According to r2SCAN+rVV10, C18H15FN2O2 in P-1 has an effective mass of electrons at an angle of 18° to [1−1−1] of 5.2 m₀, an effective mass of electrons at an angle of 21° to [101] of 9.3 m₀ and an effective electron mass along a direction 17° from [010] of 21 m₀.
At the r2SCAN+rVV10 level, Ba4Zn3 in I4/mmm shows a R(450 nm) of 54 %, a R(550 nm) of 52 %, a R(633 nm) of 54 % and a R(650 nm) of 55 %.
According to r²SCAN, BaCa5Zn6 in Cmmm has a spectral width of the hyperbolic regime of 0.00 eV and an average interband dielectric loss factor ε″ over the 800–2500 nm band of 27.
According to r2SCAN+rVV10, NbSeF9 in R3 has a ΔEf of -2.68 eV atom⁻¹.
At the r²SCAN level, GeS in P2_12_12_1 shows a minimum germanium–sulfur bond distance d_min of 2.39 Å.
At the r2SCAN+rVV10 shifted to the HSE06 gap level, RbIn2Sn2Br7 in Imm2 shows a long-wavelength refractive index of 2.37, an electronic part of the relative permittivity (εel) of 5.62, a RI at 589 nm of 2.91, a long-wavelength birefringence of 0.165, a Δn at 589 nm of 0.236 and a threshold energy for direct absorption of 1 per micrometer of 1.93 eV.
In experiments on BaCoF4 (Cmc21), the volume is 15.11 Å³/atom (296 K, diffraction). At the r2SCAN+U level, BaCoF4 in I4/mcm shows a cell volume per atom of 16.7 Å³ per atom.
According to r²SCAN, NiRuSi in Pnma has an avg. Bader vol. (Ni) of 10.8 Å^3, an avg. Bader vol. (Ru) of 15.0 Å^3 and an avg. Bader vol. (Si) of 9.8 Å^3.
According to r²SCAN, KLi6IrO6 in R-3m has a modulus of rigidity of 51.9 GPa, a tensile modulus of 133 GPa, a transverse contraction ratio of 0.28, a density of 4.48 g/cm3, an incompressibility K of 101 GPa and a universal anisotropy of 0.63.
According to r²SCAN, HfRh2Al5 in I4/mmm has a cell volume per atom of 15.3 Å³ per atom.
According to HSE, TlBiCdCl6 in P-31c has a computed band gap Eg of 4.32 eV.
According to r²SCAN, Mg2Pd8Zn in P4/mmm has a resistivity–mean free path product along the worst axis of 14.3 ×10⁻¹⁶ Ω m².